DFT results

formula & symmetry & case & experimental value & functional & result \\
\hline
hexagonal indium zinc sulfide & P-3m1 & - & volume 22.63 Å³/atom (diffraction) & r2SCAN+D3(BJ) & volume 23.1 Å³ per atom \\
triclinic Ag$_{2}$Al$_{2}$STe$_{3}$ & P1 & P1 order with 50% unlike pairs & - & HSE06 & lattice constant a 6.292 Å; lattice constant b 6.173 Å; lattice constant c 7.215 Å; density 5.041 g/cm³; mean distance to the nearest neighbour 2.492 Å \\